1. TiTe2 (space group No. 43): DFT (PBEsol) V/N 27 A^3/atom [observed: TiTe2 (P-3m1): volume 26.76 Å³/atom (diffraction)]
2. NbMo (space group No. 227): TM V/N 17 A^3/atom
3. GaInAg2Ti2 (space group No. 187): DFT (PBEsol) (remark: without LO-TO splitting) highest-frequency Γ mode without LO–TO splitting 221 cm^-1
4. Ti2Ag (space group I4/mmm): hybrid DFT (HSE06) (remark: without LO-TO splitting) highest-frequency Γ mode without LO–TO splitting 310 cm^-1
5. BiAu3S4 (space group No. 121): hybrid DFT (HSE06) B0 70 GPa
6. Cs2NaTa3O9 (space group P-3m1): optB86b-vdW (remark: doubtful: it includes the strain energy of another functional's geometry) formation energy per atom -2.7 eV per atom
7. V4C3 (space group No. 65): DFT (PBEsol) (remark: without LO-TO splitting) highest-frequency Γ mode without LO–TO splitting 769 cm^-1
8. Zn2Cd2OTe3 (space group C2): MACE-MPA-0 (machine-learned potential) Voigt–Reuss–Hill shear modulus 17.34 GPa, modulus of elasticity (Hill average) 46.47 GPa, Voigt-Reuss-Hill Poisson ratio ν_VRH 0.340, polycrystalline longitudinal elastic wave velocity vl 3.499 km/s, polycrystalline transverse sound velocity 1.722 km/s, Debye temperature from elastic constants 192.4 K
9. Pt2CoFe3 (space group No. 123): DFT (PBEsol) D_calc 13.52 g cm⁻³, avg. NN distance rNN 2.541 angstrom, unit-cell parameter a 2.701 angstrom, length of lattice vector c 10.38 angstrom, mean distance d_avg of the 12 nearest atoms from the Pt site 2.671 angstrom
10. InZnPtRh (space group No. 47): DFT (PBEsol) bulk resistivity at room temperature 7 uOhm cm
11. Mg4ZnS3Se2 (space group R3m): vdW-DF-cx V/N 24 A^3/atom
12. Mg3NBi (space group No. 221): DFT-LDA hole conductivity effective mass (directional harmonic mean) 0.113 mₑ, Voigt–Reuss–Hill shear modulus 63.64 GPa, modulus of elasticity (Hill average) 152.2 GPa, C11 152.0 GPa, C12 48.95 GPa